DFT results

1. Hf3SiO8 (space group Immm), +0.8% uniaxial strain along [010]: SevenNet-0 (machine-learned potential) volume 11.6 Å³ per atom
2. thallous iodide (TlI) (space group Cmcm): LDA volume 34.6 Å³ per atom [observed: volume 38.86 Å³/atom (diffraction)]
3. Al6MoO12 (space group R-3): PBEsol bulk modulus 228 GPa
4. Bi$_3$In$_5$ (space group I4/mcm), P = 4 GPa: PET-OMat-S (machine-learned potential) volume 27.5 Å³ per atom
5. SiGe (space group P3m1), (0001) biaxial strain, ε = +2%: GFN1-xTB (tight binding) volume 23.8 Å³ per atom
6. zinc tin nitride (ZnSnN$_2$) (space group P$\bar{6}$m2): vdW-DF volume 16.6 Å³ per atom
7. HgCdSe$_2$ (space group P$\bar{4}$m2): PBE formation energy -0.44 eV per atom
8. Ni$_3$IrSi$_4$ (space group Pm), (100) biaxial strain, ε = -2%: PBE lattice constant a 5.369 Å, lattice constant b 3.293 Å, lattice constant c 5.716 Å, density 7.896 g/cm³, mean distance to the nearest neighbour 2.312 Å, shortest distance from Ir to its first shell of neighbours 2.359 Å
9. W$_3$NbS$_8$ (space group P6$_3$/mmc): MACE-MPA-0 (machine-learned potential) (remark: doubtful: it includes the strain energy of another functional's geometry) energy relative to the Pmm2 order 8.485 meV/atom
10. ScSbSTe$_2$, freestanding sheet: PET-OMat-S (machine-learned potential) formation energy -0.83 eV per atom
11. MgO (space group F-43m): LDA volume 11.8 Å³ per atom [observed: MgO (Fm-3m): volume 9.35 Å³/atom (300 K, diffraction)]
12. CrWN$_2$ (space group P3m1), lattice fixed to that of WMoN$_2$: LDA theoretical band gap 0.00 eV
13. WTiS2Te2 (space group P-6m2), at 6 GPa: PBE+D3(BJ) net magnetic moment 0.09 μB per atom
14. VNb$_4$AlN$_6$ (space group P3m1): MACE-MPA-0 (machine-learned potential) elastic constant C44 144.3 GPa
15. CuAgS$_2$ (space group P2$_1$/c), (001) biaxial strain, ε = +0.75%: PBE longest distance from S to its first shell of neighbours 2.545 Å, strain normal to the (001) plane -0.824 %
16. FeCdO$_2$ (space group P4/mmm), lattice fixed to that of MgCdO$_2$: PET-OMat-S (machine-learned potential) bulk modulus 149 GPa
17. Al$_2$YLaO$_6$ (space group Imm2): PBEsol mean electron effective mass 0.79 electron masses
18. In$_4$AuNi$_7$ (space group P2/m), +4.5% shear, axes [100] and [010]: SevenNet-l3i5 (machine-learned potential) energy relative to the unstrained cell 1.438 meV/atom, shear stress 0.714 GPa
19. anatase-type zirconium oxide, +1% strain applied along the [001] axis: rigid-ion Morse (force field) energy relative to the unstrained cell 0.797 meV/atom, uniaxial stress, positive in tension 1.792 GPa
20. VHfN$_2$ (space group P$\bar{3}$m1): revPBE density of states at the Fermi level 0.416 states/eV per atom, mean Fermi velocity 3.430 10⁵ m/s, spin polarisation near the Fermi level 18.50 %, largest spin moment on one atom 1.131 μB
21. NbTaAg$_2$O$_6$ (space group R3): PBE lowest optical phonon at the zone centre (negative if imaginary) 63.06 cm⁻¹
22. Ge2Sb2S2Te3 (space group Cm), at 2 GPa: SevenNet-0 (machine-learned potential) volume 27.7 Å³ per atom
23. TiZrC (space group R3m): SCAN (remark: doubtful: it includes the strain energy of another functional's geometry) formation energy -0.73 eV per atom
24. VTaN$_2$ (space group P$\bar{6}$m2): PET-OMAD-S (machine-learned potential) bulk modulus 311 GPa